MnBaGe₃O₉ (P6̄c2, No. 188) by r2SCAN+rVV10 => maximum local magnetic moment 2.48 Bohr magnetons, magnetisation μ_0M 0.00 T, energy of the lowest non-ferromagnetic order relative to the ferromagnetic state -7 meV per magnetic atom
ThOsI (P4/nmm) by r2SCAN+rVV10 (remark: the magnetic order is undecided) => maximum local magnetic moment 0.07 Bohr magnetons, magnetisation μ_0M 0.02 T, unsigned degree of spin polarisation at E_F 0.0 %, energy of the lowest non-ferromagnetic order relative to the ferromagnetic state 1.2 meV per magnetic atom
Fe₂PbO₄ (Ama2, No. 40) by r2SCAN+U => maximum local magnetic moment 3.67 Bohr magnetons, magnetisation μ_0M 0.00 T, energy of the lowest non-ferromagnetic order relative to the ferromagnetic state -297 meV per magnetic atom
Au₂GdLiP₂ (P3̄m1, No. 164) by DFT (r2SCAN) (remark: the magnetic order is undecided) => maximum local magnetic moment 7.02 Bohr magnetons, magnetisation μ_0M 0.74 T, unsigned degree of spin polarisation at E_F 21 %, energy of the lowest non-ferromagnetic order relative to the ferromagnetic state 2 meV per magnetic atom
lambda-europium borate by DFT (r2SCAN) => maximum local magnetic moment 6.01 Bohr magnetons, magnetisation μ_0M 1.24 T, energy of the lowest non-ferromagnetic order relative to the ferromagnetic state 3 meV per magnetic atom
Zn₂NiBa₅ (Fmmm, No. 69) by DFT (r2SCAN) => maximum local magnetic moment 0.24 Bohr magnetons, magnetisation μ_0M 0.01 T, unsigned degree of spin polarisation at E_F 4 %, energy of the lowest non-ferromagnetic order relative to the ferromagnetic state 58 meV per magnetic atom
Mn₂CuBa₃O₉ (P6₃/mmc, No. 194) by DFT (r2SCAN) => maximum local magnetic moment 2.14 Bohr magnetons, magnetisation μ_0M 0.00 T, unsigned degree of spin polarisation at E_F 0.0 %, energy of the lowest non-ferromagnetic order relative to the ferromagnetic state -5 meV per magnetic atom
ferrous hydroxide (Fe(OH)₂) (P2₁, No. 4) by r2SCAN+U+rVV10 => maximum local magnetic moment 3.40 Bohr magnetons, magnetisation μ_0M 0.00 T, energy of the lowest non-ferromagnetic order relative to the ferromagnetic state -13 meV per magnetic atom [measured: Fe(OH)2 (P-3m1): ordered moment 3.5 μB (for Fe, 10 K, neutron powder diffraction)]
VCs₂Cl₆ (I4/mmm, No. 139) by r2SCAN+rVV10 (remark: the magnetic order is undecided) => maximum local magnetic moment 0.93 Bohr magnetons, magnetisation μ_0M 0.00 T, energy of the lowest non-ferromagnetic order relative to the ferromagnetic state -1 meV per magnetic atom
hexagonal Laves phase Fe₂Ti by DFT (r2SCAN) => maximum local magnetic moment 2.56 Bohr magnetons, magnetisation μ_0M 1.00 T, unsigned degree of spin polarisation at E_F 11 % [measured: ordered moment 1.4 μB (for Fe, the largest, on the 6h site, at 4 K)]
K2ReCl4F2 (I4/mmm) by DFT (r2SCAN) => maximum local magnetic moment 1.36 Bohr magnetons, magnetisation μ_0M 0.00 T, energy of the lowest non-ferromagnetic order relative to the ferromagnetic state -9 meV per magnetic atom
FeCo2B (Pmc21) by DFT (PBE) => maximum local magnetic moment 2.08 Bohr magnetons, magnetisation μ_0M 1.35 T, unsigned degree of spin polarisation at E_F 55 %, energy of the lowest non-ferromagnetic order relative to the ferromagnetic state 87 meV per magnetic atom
In₂NiTi (Cmcm, No. 63) by DFT (r2SCAN) => maximum local magnetic moment 0.52 Bohr magnetons, magnetisation μ_0M 0.00 T, unsigned degree of spin polarisation at E_F 0.0 %, energy of the lowest non-ferromagnetic order relative to the ferromagnetic state -7 meV per magnetic atom
AgEuSeF (P4/nmm) by DFT (r2SCAN) => maximum local magnetic moment 6.73 Bohr magnetons, magnetisation μ_0M 1.03 T, unsigned degree of spin polarisation at E_F 91 %, energy of the lowest non-ferromagnetic order relative to the ferromagnetic state 2 meV per magnetic atom
VCrLiTe₃ (R3c, No. 161) by r2SCAN+rVV10 => maximum local magnetic moment 3.43 Bohr magnetons, magnetisation μ_0M 0.52 T, unsigned degree of spin polarisation at E_F 99 %, energy of the lowest non-ferromagnetic order relative to the ferromagnetic state 50 meV per magnetic atom
Li₂VPO₄F₂ (P1̄, No. 2) by r2SCAN+U (remark: the magnetic order is undecided) => maximum local magnetic moment 1.56 Bohr magnetons, magnetisation μ_0M 0.24 T, energy of the lowest non-ferromagnetic order relative to the ferromagnetic state 0.0 meV per magnetic atom
CuKF₅ (P4/nmm, No. 129) by DFT (r2SCAN) => maximum local magnetic moment 0.43 Bohr magnetons, magnetisation μ_0M 0.00 T, energy of the lowest non-ferromagnetic order relative to the ferromagnetic state -1 meV per magnetic atom
Co₅Li₄O₁₀ (C2/m, No. 12) by DFT (r2SCAN) (remark: the magnetic order is undecided) => maximum local magnetic moment 0.33 Bohr magnetons, magnetisation μ_0M 0.07 T, unsigned degree of spin polarisation at E_F 98 %, energy of the lowest non-ferromagnetic order relative to the ferromagnetic state 1 meV per magnetic atom
Fe₄ZrY (F4̄3m, No. 216) by DFT (r2SCAN) => maximum local magnetic moment 2.56 Bohr magnetons, magnetisation μ_0M 0.86 T, unsigned degree of spin polarisation at E_F 16 %
MgCrAs (P4/nmm) by DFT (r2SCAN) => maximum local magnetic moment 3.38 Bohr magnetons, magnetisation μ_0M 0.00 T, unsigned degree of spin polarisation at E_F 0.0 %, energy of the lowest non-ferromagnetic order relative to the ferromagnetic state -438 meV per magnetic atom
CaEu3Cl4F4 (P4mm) by DFT (r2SCAN) (remark: the magnetic order is undecided) => maximum local magnetic moment 6.77 Bohr magnetons, magnetisation μ_0M 1.08 T, energy of the lowest non-ferromagnetic order relative to the ferromagnetic state 0.0 meV per magnetic atom
K2NaMnCl6 (P21/c) by r2SCAN+U => maximum local magnetic moment 3.79 Bohr magnetons, magnetisation μ_0M 0.18 T, energy of the lowest non-ferromagnetic order relative to the ferromagnetic state 2 meV per magnetic atom
Cu₂Eu₄S₅ (P3̄m1, No. 164) by DFT (PBE) => maximum local magnetic moment 6.72 Bohr magnetons, magnetisation μ_0M 1.36 T, unsigned degree of spin polarisation at E_F 78 %, energy of the lowest non-ferromagnetic order relative to the ferromagnetic state 1 meV per magnetic atom
NiMn3S6 (C2/m) by DFT (r2SCAN) => maximum local magnetic moment 3.49 Bohr magnetons, magnetisation μ_0M 0.61 T, unsigned degree of spin polarisation at E_F 100 %, energy of the lowest non-ferromagnetic order relative to the ferromagnetic state 47 meV per magnetic atom
AgNi3O2F6 (P-3m1) by DFT (r2SCAN) (remark: the magnetic order is undecided) => maximum local magnetic moment 1.05 Bohr magnetons, magnetisation μ_0M 0.08 T, unsigned degree of spin polarisation at E_F 47 %, energy of the lowest non-ferromagnetic order relative to the ferromagnetic state -4 meV per magnetic atom
Mn₂NiCaO₆ (Cmmm, No. 65) by r2SCAN+U (remark: the magnetic order is undecided) => maximum local magnetic moment 2.69 Bohr magnetons, magnetisation μ_0M 0.69 T, energy of the lowest non-ferromagnetic order relative to the ferromagnetic state 0.7 meV per magnetic atom
Mo₂Hf₂U (R3̄m, No. 166) by DFT (PBE) => maximum local magnetic moment 0.24 Bohr magnetons, magnetisation μ_0M 0.03 T, unsigned degree of spin polarisation at E_F 17 %, energy of the lowest non-ferromagnetic order relative to the ferromagnetic state 0.0 meV per magnetic atom
cubic potassium hexachlororhenate by r2SCAN+rVV10 => maximum local magnetic moment 1.81 Bohr magnetons, magnetisation μ_0M 0.00 T, energy of the lowest non-ferromagnetic order relative to the ferromagnetic state -18.4 meV per magnetic atom [measured: ordered moment 2.6 μB (for Re, neutron diffraction)]
cobalt chloride (CoCl₂) (P2₁/c, No. 14) by r2SCAN+rVV10 => maximum local magnetic moment 2.60 Bohr magnetons, magnetisation μ_0M 0.00 T [measured: CoCl2 (rhombohedral, R-3m): ordered moment 3.1 μB (for Co, neutron diffraction)]
monoclinic β-lithium iron(III) oxide by r2SCAN+U => maximum local magnetic moment 3.97 Bohr magnetons, magnetisation μ_0M 0.00 T, energy of the lowest non-ferromagnetic order relative to the ferromagnetic state -78 meV per magnetic atom [measured: LiFeO2 (tetragonal, I41/amd): ordered moment 4.5 μB (for Fe, 77 K)]
MnRbO₂ (I4̄2d, No. 122) by DFT (PBE) => maximum local magnetic moment 2.85 Bohr magnetons, magnetisation μ_0M 0.00 T, energy of the lowest non-ferromagnetic order relative to the ferromagnetic state -55 meV per magnetic atom
Al₂MnC₂ (P2/c, No. 13) by DFT (r2SCAN) => maximum local magnetic moment 4.16 Bohr magnetons, magnetisation μ_0M 0.00 T, energy of the lowest non-ferromagnetic order relative to the ferromagnetic state -90.9 meV per magnetic atom